First-principles data

YPt2InP (P4/nmm, No. 129) / GGA-PBEsol / length of lattice vector a 4.374 Å / cell parameter along the c axis 10.00 Å / theoretical density 10.85 g/cm³ / mean nearest-neighbour distance 2.629 Å / shortest Pt nearest-neighbour distance 2.368 Å / longest Pt–neighbour distance in the first coordination sphere 2.643 Å
Cu2In2S3Se (C2), +1% uniaxial strain along [010] / GGA-PBEsol / length of lattice vector a 12.43 Å / unit-cell parameter b 5.607 Å / cell parameter along the c axis 5.525 Å / theoretical density 5.119 g/cm³ / mean nearest-neighbour distance 2.347 Å / shortest In nearest-neighbour distance 2.494 Å
ordered AgCl0.25I0.75 (P3m1, No. 156), -1% [11-20] uniaxial strain / PBE+D3(BJ) / length of lattice vector a 4.412 Å / cell parameter along the c axis 14.01 Å / theoretical density 6.010 g/cm³ / mean nearest-neighbour distance 2.778 Å / shortest Cl nearest-neighbour distance 2.630 Å / longest Cl–neighbour distance in the first coordination sphere 2.701 Å
monoclinic Ba2BiTaO6 / GGA-PBEsol / length of lattice vector a 10.43 Å / unit-cell parameter b 6.026 Å / cell parameter along the c axis 6.103 Å / theoretical density 8.061 g/cm³ / mean nearest-neighbour distance 2.169 Å / lattice angle β of the conventional cell 125.2 degrees
LaNbO4 (P-4m2, No. 115), external pressure of 12 GPa / GGA-PBEsol / length of lattice vector a 3.546 Å / cell parameter along the c axis 5.537 Å / theoretical density 7.056 g/cm³ / mean nearest-neighbour distance 2.133 Å / ⟨dNN⟩ (La site, 8-fold coordination) 2.395 Å; vs experiment: LaNbO4 (monoclinic, C2/c) at ambient pressure: density 5.906 g/cm³ (powder, X-ray density, XRD unit cell)
β-Li3PO4, -1.5% isotropic strain within the (100) plane / GGA-PBE / length of lattice vector a 6.222 Å / unit-cell parameter b 5.196 Å / cell parameter along the c axis 4.824 Å / theoretical density 2.466 g/cm³ / mean nearest-neighbour distance 1.698 Å / shortest P nearest-neighbour distance 1.556 Å; vs experiment: Li3PO4 (Pmn21): a = 6.13, c = 4.87 Å (powder X-ray diffraction, on the paper's own axes); unstrained Li3PO4 (lithiophosphate, Pmn21): density 2.478 g/cm³
Y2Sc2InN5 (C2/m, No. 12) / GGA-PBEsol / length of lattice vector a 10.99 Å / unit-cell parameter b 3.320 Å / cell parameter along the c axis 8.056 Å / theoretical density 5.897 g/cm³ / mean nearest-neighbour distance 2.276 Å
ordered Sn0.0625Ge0.1875Si0.75 (Cm, No. 8), +2.4% isotropic strain within the (100) plane / GGA-PBEsol / length of lattice vector a 16.98 Å / unit-cell parameter b 4.015 Å / cell parameter along the c axis 13.31 Å / theoretical density 3.184 g/cm³ / mean nearest-neighbour distance 2.392 Å / shortest Ge nearest-neighbour distance 2.395 Å
LaF3 (Pnma, No. 62), +1% [100] uniaxial strain / GGA-PBE / length of lattice vector a 7.068 Å / unit-cell parameter b 7.352 Å / cell parameter along the c axis 4.536 Å / theoretical density 5.521 g/cm³ / mean nearest-neighbour distance 2.461 Å / shortest La nearest-neighbour distance 2.455 Å; vs experiment: unstrained LaF3 (P-3c1): density 5.9 g/cm³ (293 K)
VNbO4 (I-4m2, No. 119), -0.5% isotropic strain within the (001) plane / GGA-PBEsol / length of lattice vector a 3.838 Å / cell parameter along the c axis 9.734 Å / theoretical density 4.815 g/cm³ / mean nearest-neighbour distance 1.963 Å / shortest V nearest-neighbour distance 1.965 Å / longest V–neighbour distance in the first coordination sphere 2.027 Å
HfSiC2 (P63mc, No. 186), +0.5% isotropic strain within the (0001) plane / GGA-PBE / length of lattice vector a 3.325 Å / cell parameter along the c axis 11.15 Å / theoretical density 7.171 g/cm³ / mean nearest-neighbour distance 1.979 Å / shortest C nearest-neighbour distance 1.900 Å / longest C–neighbour distance in the first coordination sphere 2.219 Å
Cu2PbGeS4 (I-4), +2.4% biaxial strain in the (001) plane / r²SCAN / length of lattice vector a 5.667 Å / cell parameter along the c axis 10.97 Å / theoretical density 5.044 g/cm³ / mean nearest-neighbour distance 2.362 Å / shortest Cu nearest-neighbour distance 2.312 Å / longest Cu–neighbour distance in the first coordination sphere 2.403 Å
ZrVW (Imma, No. 74), +2.4% isotropic strain within the (010) plane / GGA-PBE / length of lattice vector a 5.438 Å / unit-cell parameter b 5.170 Å / cell parameter along the c axis 7.659 Å / theoretical density 10.06 g/cm³ / mean nearest-neighbour distance 2.779 Å / shortest Zr nearest-neighbour distance 3.072 Å
awaruite (Ni3Fe) / LDA / length of lattice vector a 3.449 Å / theoretical density 9.388 g/cm³ / mean nearest-neighbour distance 2.439 Å; vs experiment: a = 3.552 Å (Cu3Au (L1_2) type, ordered state)
Si3Ge2Sn (P3m1), -2% uniaxial strain along [1-100] / GGA-PBE / length of lattice vector a 4.005 Å / cell parameter along the c axis 10.04 Å / theoretical density 4.092 g/cm³ / mean nearest-neighbour distance 2.442 Å / shortest Ge nearest-neighbour distance 2.401 Å / longest Ge–neighbour distance in the first coordination sphere 2.570 Å
ordered LiTa0.5Nb0.5O3 (R3, No. 146), +1% isotropic strain within the (0001) plane / GGA-PBE / length of lattice vector a 5.241 Å / cell parameter along the c axis 13.88 Å / theoretical density 5.790 g/cm³ / mean nearest-neighbour distance 1.949 Å / shortest Ta nearest-neighbour distance 1.915 Å / longest Ta–neighbour distance in the first coordination sphere 2.117 Å